When Cu2GeSe3 in Cmc2_1 is calculated with r2SCAN, the V/N is 21.6 Å³ per atom. Experiment gives Cu2GeSe3 (Cc) a volume of 21.48 Å³/atom (293 K, diffraction).